Simulation summary

orthorhombic YNdN2 in #33 by r2SCAN => formation energy per atom -1.67 eV atom⁻¹
monoclinic Sn6Cu3Ir8Zr7Sc3Li4Sb4 (001) in #3 by r2SCAN (remark: may be polar) => surface energy γ 1.43 J/m^2
orthorhombic Co2FeSi3 (012) in #19 by r2SCAN => surface energy γ 2.09 J/m^2
beta-zinc pyrovanadate by an optimally tuned hybrid (PBE-based, with a spin-orbit correction) => computed energy difference ΔEg between the smallest direct and fundamental band gaps using the optimally tuned (OT) hybrid 0.23 eV
rhombohedral SnPbTe2 in #166 by r²SCAN+rVV10 => bulk modulus B 46 GPa
tetragonal Sc2GeN2 in #129, non-spin-polarized by r2SCAN => formation energy per atom -1.47 eV atom⁻¹
tetragonal yttrium diselenide in #129 by r2SCAN => cell volume per atom 22.9 Å³/atom
Si7C5 in Pmc21, (010) surface, slab: large by the study of adsorption in HSE06+D4 (starting from r²SCAN's structures) => H adsorption energy (HSE06+D4) -1.20 eV
tetragonal BeZn2HgTe4 in #111 by r2SCAN => G 24 GPa, E 61 GPa
monoclinic ScGdRb2O4 in #13 by HSE06 (remark: the magnetic order is undecided) => magnetic moment per atom 0.00 μB/atom
rhombohedral SF8 in #148 by DD-r²SCANH => smallest vertical gap relative to the band gap Eg, both from DD-r2SCANH 0.07 eV
cubic Hf4C3N in #221, dilute Cu dopant by r2SCAN => solution enthalpy ΔH_sol of copper 2.04 eV, enthalpy of dissolution per Cu atom at saturation 2.17 eV, ΔV per Cu atom 8.8 Å3, solution enthalpy difference (at saturation minus from the element) 0.13 eV
cubic YNaRb2H6 (100) in #225 by r2SCAN => VBM depth below vacuum 4.36 eV
orthorhombic ScLaSe3 in #62 by HSE06 => cell volume per atom 25.8 Å³/atom
monoclinic Zn7Mg5O12 in #6 by QSGW with the vertex => Eg (QSGW with vertex corrections) 5.49 eV, smallest direct gap in vertex-corrected quasiparticle self-consistent GW 5.49 eV
cubic Al4Ni5Mn7 in #215 by r2SCAN => bulk modulus B 125 GPa
monoclinic BiSbO3 in #14 by r²SCANh => magnetic moment per atom 0.00 μB/atom
monoclinic Ag2Y7CaGeSi6As3 (10-1) in #8 by r2SCAN => surface energy γ 1.06 J/m^2
tetragonal Hf2KN3 in #139 by PBEsol => computed bandgap 1.32 eV
monoclinic SnGa2Sc4ZnS12 in #4 by r2SCAN => bulk modulus B 35 GPa
cubic Be3W2Si (211) in #212 by r2SCAN => surface energy γ 2.67 J/m^2
monoclinic Eu2B2O5 in #14 by r2SCAN => bulk modulus B 81 GPa
rhombohedral PaThC2 in #166 by r²SCAN+rVV10 => formation energy per atom -0.52 eV atom⁻¹
rhombohedral In3Mg20Ca6 in #166 by r2SCAN => magnetic moment per atom 0.00 μB/atom
NbSbS2 in P-6m2 by r²SCAN+rVV10 => magnetic moment per atom 0.00 μB/atom
hexagonal lithium niobite in #194, neutral Nb vacancy (VNb), under niobium-rich conditions by r2SCAN => defect formation enthalpy ΔHf 3.90 eV
tetragonal ordered BeGe0.5Si0.5N2 in #121 by r2SCAN => G 175 GPa, E 420 GPa
wurtzite zinc telluride by r²SCAN+rVV10 => computed smallest direct gap 1.85 eV [experiment: ZnTe (P63mc): band gap 2.3 eV (nanostructure, micro-photoluminescence of single nanowires at room temperature)]
orthorhombic PtLuB3 (010) in #63 by r2SCAN => r2SCAN energy change on adsorption of H2O without dissociation -0.55 eV
cubic ThPd12Ac3S16 in #202 by r2SCAN => G 39 GPa, E 103 GPa
Li2H4TeO6 in P1 by r²SCAN+rVV10 => bulk modulus B 56 GPa
tetragonal AgPH2S in #84 by r²SCANh => computed smallest direct gap 2.34 eV, mass density 3.14 g/cm³, formation energy with respect to competing phases 40 meV/atom